According to r²SCAN, RbCeSe4 in P4/nbm has a crystal density of 5.00 g/cc, an energy relative to the most stable decomposition products of 29 meV atom⁻¹ and a cohesive energy of the solid of 3.84 eV/atom. At the r2SCAN+rVV10 level, Tl2WF6 in I4/mmm shows a crystal density of 7.59 g/cc, an energy relative to the most stable decomposition products of 24 meV atom⁻¹ and a cohesive energy of the solid of 4.39 eV/atom. According to r2SCAN+rVV10, Ti5Se4S2Cl8 in P3, trigonal has an E_f of -1.62 eV/atom. At the HSE level, Rb2PdBr4 in C2/m shows a theoretical lowest direct bandgap of 2.89 eV. At the r2SCAN+U level, Li2NiO3 in C2/m, monoclinic (ISPIN = 1) shows an E_f of -1.60 eV/atom. According to GGA-PBE, Nb5MoRhGa in Pmm2, orthorhombic has a crystal density of 8.98 g/cc, a cohesive energy of the solid of 6.42 eV/atom and a density of states at the Fermi level of 1.32 per eV per atom. At the r²SCAN level, NiCrSe2 in R3m, rhombohedral shows a crystal density of 6.09 g/cc, a cohesive energy of the solid of 3.82 eV/atom and a density of states at the Fermi level of 0.501 per eV per atom. At the r²SCAN level, Sn3Ir2Te3 in R-3, rhombohedral shows a bulk modulus B of 91 GPa. Experiment gives SnSe (Pnma) a cohesive energy of 3.21 eV per atom (heats of formation). Experiment gives SnSe (orthorhombic, Pnma) a density of 6.18 g/cm³. At the r2SCAN+rVV10 level, SnSe in I4mm, tetragonal shows a crystal density of 6.08 g/cc and a cohesive energy of the solid of 3.52 eV/atom. At the HSE level, Rb2Pb3O7 in P2/m, monoclinic shows a theoretical lowest direct bandgap of 1.86 eV. As measured, K2Te3 (Pnma) has a volume of 37.70 Å³/atom (diffraction). According to r2SCAN+rVV10, K2Te3 in Pnma, orthorhombic has a volume of 36.8 A^3/atom. According to r²SCAN, Tl2InCrF6 in Fm-3m, cubic has a μ_0M (r2SCAN) of 0.00 T. At the r²SCAN level, K2PtAs2 in Cmcm, orthorhombic shows an E_f of -0.44 eV/atom. At the r²SCAN level, LiPt2Zn in I4/mmm, tetragonal shows a net spin moment of 0.00 μ_B/atom. Experimentally, AgCrSe2 (ordered layered phase, R3m) has a band gap of 0.5 eV (single crystal, optical conductivity from reflectivity). At the BEEF-vdW level, AgCrSe2 in P63mc, hexagonal shows a theoretical E_gap of 0.27 eV. According to r2SCAN+rVV10, BaCu2O2Br in I4/m, tetragonal has a crystal density of 5.05 g/cc, an energy relative to the most stable decomposition products of 72 meV atom⁻¹, a cohesive energy of the solid of 4.42 eV/atom and a density of states at the Fermi level of 0.21 per eV per atom. At the r²SCAN level, ScRu2 in Fd-3m shows a crystal density of 8.46 g/cc, an energy relative to the most stable decomposition products of 45 meV atom⁻¹, a cohesive energy of the solid of 5.90 eV/atom and a density of states at the Fermi level of 0.80 per eV per atom. At the GGA-PBE level, TaCo2Be in Fm-3m, cubic shows an E_f of -0.27 eV/atom. In the lab, FeAsO4 (P21/c) shows a formation enthalpy of -899 kJ/mol (298.15 K, calorimetry). At the r2SCAN+U level, FeAsO4 in Pmn21 shows an E_f of -1.49 eV/atom. At the HSE level, Rb2S2 in P-62m, hexagonal shows a theoretical lowest direct bandgap of 2.82 eV. According to GGA-PBE, TbNiPtGe in Pna21 has a volume of 17.6 A^3/atom. According to r2SCAN+rVV10, BaCuInP2 in I-4m2, tetragonal has a crystal density of 5.67 g/cc, an energy relative to the most stable decomposition products of 65 meV atom⁻¹ and a cohesive energy of the solid of 3.88 eV/atom. At the r2SCAN+rVV10 level, Li2YbPb in Fm-3m, cubic shows a bulk modulus B of 36 GPa. According to r2SCAN+U fit to orders, mean field, RbFeO2 in P212121, orthorhombic (transition: Néel) has a mean-field Néel temperature T_N from energy mapping of 1311 K. According to r²SCAN, YCuTeSe in P3m1 has a net spin moment of 0.00 μ_B/atom. At the r²SCAN level, Nb4FeGe in P4/mcc, tetragonal shows a volume of 16.6 A^3/atom. According to r²SCAN, SrZrSe3 in Pnma, orthorhombic has a net spin moment of 0.00 μ_B/atom. At the a Pourbaix diagram (r2SCAN, with tabulated energies of ions and oxides) level, NiSbSe in P213 shows an atomic fraction lost to dissolution or gas evolution at pH 0 and 0 V (excluding O and H) of 50 %, a volume of oxygen-bearing solid decomposition products relative to the original volume at 0 V and pH 0 of 0.0 and a Pourbaix decomposition energy at pH 0 and 0 V of 0.28 eV/atom. According to r2SCAN+rVV10, α-NaAlO2 in R-3m, rhombohedral has a net spin moment of 0.00 μ_B/atom. According to r²SCAN, Mn8Zn5Al3 in Pm-3m, cubic has an E_f of -0.15 eV/atom. Experiment gives KVO3 (Pbcm) a band gap of 3.1 eV (powder, 295 K, diffuse reflectance). According to GGA-PBE, KVO3 in Pbcm, orthorhombic has a theoretical lowest direct bandgap of 3.03 eV. Measurements on LaMnO3 (Pnma) find a formation enthalpy of -1425 kJ/mol (298.15 K, experimental standard enthalpy). At the r²SCAN level, rhombohedral perovskite LaMnO3 shows an E_f of -3.01 eV/atom.